[r2SCAN+rVV10] C8H12Cl2N2O2 (P-1): atomic volume = 9.5 A^3/atom
[r2SCAN+rVV10] C4H12F2Ga2N2O8P2 (P-1): atomic volume = 8.4 A^3/atom [lab value: volume = 8.72 Å³/atom (293 K, diffraction)]
[DFT (r2SCAN)] La2AgAu3Ge4 (P-4m2): atomic volume = 21.1 A^3/atom
[r2SCAN+rVV10] K2AcUS4 (P2/m): atomic volume = 28.9 A^3/atom
[r2SCAN+rVV10] La2SnI8 (C2/m): atomic volume = 40.8 A^3/atom
[r2SCAN+rVV10] Rb2CeAg2Se4 (C2/m): atomic volume = 28.0 A^3/atom
[DFT (r2SCAN)] MgRh2Al10 (Cmcm): atomic volume = 15.9 A^3/atom
[r2SCAN+rVV10] Ra2NCl (R-3m): atomic volume = 29.9 A^3/atom
[r2SCAN+U+rVV10] KCdVBr6 (C2/c): atomic volume = 31.6 A^3/atom
[r2SCAN+U] Li6CuF8 (I4/mmm): atomic volume = 9.0 A^3/atom
[DFT (r2SCAN)] LaNiZn3 (Cmcm): atomic volume = 18.1 A^3/atom
[DFT (r2SCAN)] SrLaAuO3 (Cmcm): atomic volume = 19.1 A^3/atom
[DFT (r2SCAN)] HfRh6Ga5 (Cmmm): atomic volume = 14.1 A^3/atom
[DFT (r2SCAN)] Ac6CmO12 (R-3): atomic volume = 18.3 A^3/atom
[DFT (r2SCAN)] TiPd4Pt (C2/m): atomic volume = 14.9 A^3/atom
[r2SCAN+rVV10] NaLuP2Se6 (P-31c): atomic volume = 25.9 A^3/atom
[DFT (r2SCAN)] TlSr2NdCu2O7 (Pmm2): atomic volume = 13.7 A^3/atom
[DFT (r2SCAN)] ZrCuZn (P6_3/mmc): atomic volume = 15.8 A^3/atom
[r2SCAN+rVV10] Tl2BiScS4 (P2/m): atomic volume = 24.9 A^3/atom
[DFT (r2SCAN)] Pd15AgSn4 (P4/mmm): atomic volume = 15.9 A^3/atom
[DFT (r2SCAN)] Fr2KZrOF5 (I4mm): atomic volume = 20.6 A^3/atom
[DFT (r2SCAN)] Y3CBiN (P-3m1): atomic volume = 20.0 A^3/atom
[DFT (r2SCAN)] Cu2ZnAlS4 (I-42m): atomic volume = 18.5 A^3/atom
[r2SCAN+rVV10] PaO2I (Cmcm): atomic volume = 23.6 A^3/atom
[DFT (r2SCAN)] Sc3PdGa2 (P4/mmm): atomic volume = 18.4 A^3/atom
[r2SCAN+U+rVV10] AgMnCl4 (C2/c): atomic volume = 22.9 A^3/atom
[r2SCAN+rVV10] Cs3MgBr6 (Cmc2_1): atomic volume = 43.6 A^3/atom
[r2SCAN+rVV10] Li3TeSe3Cl (R3m): atomic volume = 25.3 A^3/atom
[r2SCAN+rVV10] C12H12Cl6Cu2Zr (P21/m): atomic volume = 13.0 A^3/atom
[DFT (r2SCAN)] Tb2Co3Si5 (Ibam): atomic volume = 14.7 A^3/atom [lab value: Tb2Co3Si5 (C2/c): volume = 14.81 Å³/atom (diffraction)]
[r2SCAN+rVV10] C7H2NBr2Cl (P21/m): atomic volume = 15.4 A^3/atom [lab value: volume = 16.08 Å³/atom (173 K, diffraction)]
[DFT (r2SCAN)] Mg16CuAl12 (Cm): atomic volume = 19.3 A^3/atom